Computed values

| formula | space group | system | theory | remark | result | experimental value |
|---|---|---|---|---|---|---|
| rhombohedral Sc4In3N7 | R3m, rhombohedral | - | DFT-PBE | - | formation energy -0.94 eV per atom | - |
| tetragonal AlBN2 | P-4m2, tetragonal | +2% equibiaxial strain in (100) | DFT-PBEsol | doubtful | hole mass (harmonic mean over directions) 0.715 m_e | - |
| Hf2ZrS2Se4 | - | sheet, +2.25% uniaxial strain in its plane, at right angles to a shortest lattice vector, other dimensions held | DFT-r2SCAN | - | lowest optical phonon at the zone centre (negative if imaginary) 53.29 cm⁻¹ | - |
| trigonal ordered Na0.5Li0.5S | P3m1, trigonal | +1.5% equibiaxial strain in (0001) | GW (G0W0 from PBE) | - | computed smallest direct gap 2.837 eV | - |
| rhombohedral YInN2 | R-3m, rhombohedral | - | DFT-PBE | - | lowest optical phonon at the zone centre (negative if imaginary) 101.8 cm⁻¹ | - |
| orthorhombic PbCdSTe | Pmmn, orthorhombic | - | DFT-r2SCAN | - | computed smallest direct gap 0.961 eV | - |
| Mg3Zn3SSe5 | P3m1 | on the lattice of Cd3Zn3SSe5 | LAK | - | electron effective mass 0.22 electron masses | - |
| orthorhombic ditantalum pentoxide (Ta2O5) | Pmm2, orthorhombic | - | DFT-PBE | - | computed smallest direct gap 2.781 eV | Ta2O5 (Amm2): band gap 4.0 eV (powder, diffuse reflectance) |
| trigonal NbSi2C3 | P3m1, trigonal | -3.6% biaxial strain in (11-20), no Poisson relaxation | DFT-PBE | - | density of states within about 0.4 eV of the Fermi level 0.284 states/eV per atom; energy relative to the unstrained cell 50.08 meV/atom; mean in-plane stress, positive in tension -20.35 GPa | - |
| cubic SnTiO4 | F-43m, cubic | - | DFT-PBE | - | formation energy -2.08 eV per atom | - |
| tetragonal niobium oxide trichloride (NbOCl3) | P42/mnm, tetragonal | -3.6% equibiaxial strain in (001) | PET-OMAD-S+D3(BJ) (machine-learned potential) | - | volume 20.0 Å³ per atom | unstrained NbOCl3 (P42/mnm): volume 23.40 Å³/atom (diffraction) |
| W3MoSe12 | P4 | at 2 GPa | PBE0@PBE | - | computed smallest direct gap 1.453 eV | - |
| trigonal WSiC2 | P3m1, trigonal | -1.2% equibiaxial strain in (10-10) | DFT-PBE | - | density of states within about 0.2 eV of the Fermi level 0.354 states/eV per atom; energy relative to the unstrained cell 5.182 meV/atom; mean in-plane stress, positive in tension -5.902 GPa | - |
| hexagonal GaTaC2 | P63mc, hexagonal | - | PET-OMat-S (machine-learned potential) | - | lowest optical phonon at the zone centre (negative if imaginary) 53.16 cm⁻¹ | - |
| orthorhombic TaSi2C2Sn | Imm2, orthorhombic | - | MACE-MPA-0 (machine-learned potential) | - | lowest optical phonon at the zone centre (negative if imaginary) 53.42 cm⁻¹ | - |
| trigonal Na2PtC2 | P-3m1, trigonal | - | DFT-PBE | - | volume 18.8 Å³ per atom | - |